Computed values

| Formula | Symmetry | Case | Theory | Remark | Result | observed |
|---|---|---|---|---|---|---|
| AuBa6Pt2 | P-31m, trigonal | yttrium dopant on a barium site, 1/18 substitution | r2SCAN+SOC | - | density of states within about 0.4 eV of the Fermi level 0.701 states/eV per atom | - |
| FeRh2Ti | C2/m, monoclinic | - | PET-OMat-S (machine-learned potential) | - | bulk modulus 165 GPa | - |
| CaTi2Ir3 | P4/mmm | - | HSE06 hybrid DFT | - | density of states within about 0.2 eV of the Fermi level 0.370 states/eV per atom | - |
| IrSi3U | I4mm, tetragonal | (100)-oriented surface, slab thickness = 4.1 Å | DFT (PBEsol) | - | density of states within about 0.2 eV of the Fermi level 1.468 states/eV per atom; spin polarisation near the Fermi level 71.10 %; largest spin moment on one atom 1.827 μB | - |
| N4SiSnZn2 | I-4, tetragonal | neutral tin vacancy, simulation box of 40 atoms | WC | - | net spin moment of the cell 4 μB; largest spin moment on one atom 0.457 μB | - |
| GaAl3P2Sb2 | Cm | (010) surface, 6.2 Å film | HSE06 hybrid DFT | - | ionization energy 5.65 eV | - |
| MgCd4O5 | I4/m | - | r2SCAN meta-GGA | - | volume 12.5 Å³/atom | - |
| Pd5Pt2 | C2/m, monoclinic | (001)-oriented surface, slab thickness = 6.1 Å | BEEF-vdW | - | work function 5.03 eV | - |
| hexagonal OZr | - | (10-10)-oriented surface, slab thickness = 12.1 Å | HISS | - | density of states within about 0.2 eV of the Fermi level 0.329 states/eV per atom | - |
| Ba2Bi2SY2 | I4/mmm, tetragonal | (100)-oriented surface, slab thickness = 7.7 Å | HSE06 hybrid DFT | - | calculated band gap 0.00 eV | - |
| AgW6 | R-3, rhombohedral | (10-10)-oriented surface, slab thickness = 10.3 Å | mTASK | - | density of states within about 0.2 eV of the Fermi level 0.597 states/eV per atom | - |
| AlCaIr2Nb | I-4m2, tetragonal | tin dopant on an aluminum site, 1/5 substitution | r2SCAN meta-GGA | - | lattice constant a 4.196 Å; lattice constant c 11.12 Å; mean distance from the doped site to its 4 nearest neighbours 2.668 Å; change in volume per atom 1.457 % | - |
| TaSn3S2Se6 | P3m1 | - | r2SCAN meta-GGA | - | density of states within about 0.4 eV of the Fermi level 0.200 states/eV per atom | - |
| AgAlS2 | Pna21, orthorhombic | (010)-oriented surface, slab thickness = 3.9 Å | HISS | - | calculated smallest direct gap 4.429 eV | bulk AgAlS2 (I-42d): band gap 3.13 eV (single crystal, room-temperature gap) |
| Al4Ba2GaSi3 | P-4m2, tetragonal | - | DFT-LDA | doubtful | density of states within about 0.4 eV of the Fermi level 0.348 states/eV per atom | - |
| InAlSe3 | Cmc21 | neutral In-on-Al antisite, 30-atom cell | N12 | - | calculated widest gap near the Fermi level 1.056 eV; calculated gap between filled and empty levels 1.056 eV | - |